Computed values

Cu4In3AlO8 [C2/m], +1.5% biaxial strain in the (001) plane by PBEsol => me* 0.49 mₑ
AuCuSn₈ [C222] by PBE (remark: doubtful) => electronic density of states near the Fermi level (within about 0.2 eV) 0.487 states/eV per atom
Al₃P₂Sb [P3m1] by r²SCAN+D3(BJ) => atomic volume 22.9 Å^3/atom
Cd₄S₂SeTe [P3m1] by MACE-MPA-0 (machine-learned potential) => frequency of the lowest Γ-point optical mode (negative values denote imaginary frequencies) 26.22 cm^-1
Rb₂ReF₆ [P3̄m1] by PBE => atomic volume 17.9 Å^3/atom
KCdCO₃F [P6̄m2] by r²SCAN+rVV10 (remark: doubtful) => hole conductivity effective mass (directional harmonic mean) 5.768 mₑ
GeSSe, two-dimensional crystal, biaxial strain ε∥ = +1.6% by PBEsol => strain energy Es 4.235 meV per atom
Cs2AgAuI3Cl3 [Amm2], Amm2 order with 67% unlike pairs by PBE => formation energy from the elements -0.98 eV/atom
rock-salt sodium bromide [Fm3̄m], pressure: 1.5 GPa by HSE06@PBE => calculated direct band gap 5.514 eV; vs experiment: NaBr (Fm-3m) at ambient pressure: band gap 7.1 eV
W₂Ti₂Si₃Ge [Pmm2], ε_biax = +2% in the (010) plane by SCAN => calculated band gap Eg 0.00 eV
SrAg₂Si₂ [I4/mmm], ε_biax = +2% in the (001) plane by r2SCAN => electronic density of states near the Fermi level (within about 0.2 eV) 0.306 states/eV per atom, average in-plane stress (tensile positive) 2.216 GPa
MnPtGa [F4̄3m], constrained to the MnPtSb lattice by PBEsol => electronic density of states near the Fermi level (within about 0.2 eV) 0.927 states/eV per atom, mean Fermi speed 3.609 10⁵ m/s, spin polarization near EF -51.93 %, maximum spin magnetic moment on a single atom 3.906 μB
Pt₃NiGe₂Si₂ [Pm], ε_biax = +1.2% in the (001) plane by PET-OMat-S (machine-learned potential) => strain energy Es 2.983 meV per atom, average in-plane stress (tensile positive) 2.543 GPa
CuAu-I ordered InGaAs₂ [P4̄m2], ε_biax = +1.5% in the (001) plane by revPBE => frequency of the lowest Γ-point optical mode (negative values denote imaginary frequencies) 61.80 cm^-1
ZnSn₅O₆, two-dimensional crystal by PBEsol (remark: doubtful) => conduction band minimum below the vacuum level 2.51 eV
NaBBr₄ [Cmcm] by PET-MAD-S 1.6 (machine-learned potential) => atomic volume 30.9 Å^3/atom
GaB3N3P [Pmm2] by r²SCAN+D3(BJ) => formation energy from the elements -0.46 eV/atom
scandium niobate [Cmmm], +4.5% [001]/[100] shear strain by PBE => hole conductivity effective mass (directional harmonic mean) 2.212 mₑ, strain energy Es 9.169 meV per atom, shear stress 5.386 GPa
Ru7Si4 [P-6m2] by PBE => atomic volume 14.3 Å^3/atom
NbWMo2Se8 [P3m1] by rev-vdW-DF2 => electronic density of states near the Fermi level (within about 0.4 eV) 0.220 states/eV per atom
hexagonal WO3 [P6/mmm], at 10 GPa by PBEsol => calculated direct band gap 1.484 eV; vs experiment: WO3 (P21/c) at ambient pressure: smallest direct gap 3.5 eV (direct optical gap, photoelectrochemical)
SnSi₇ [P3m1], constrained to the GeSi₇ lattice by PBEsol => electronic density of states near the Fermi level (within about 0.2 eV) 0.108 states/eV per atom
In₂Ga₃As₂Sb₃ [Cm], constrained to the In₂Al₃As₂Sb₃ lattice by r2SCAN (remark: doubtful: so small a gap may close between the k-points) => calculated band gap Eg 0.02 eV
Sb₄TeSe [P3̄m1], constrained to the Bi₄TeSe lattice by r²SCAN+D3(BJ) (remark: doubtful) => electronic density of states near the Fermi level (within about 0.4 eV) 0.467 states/eV per atom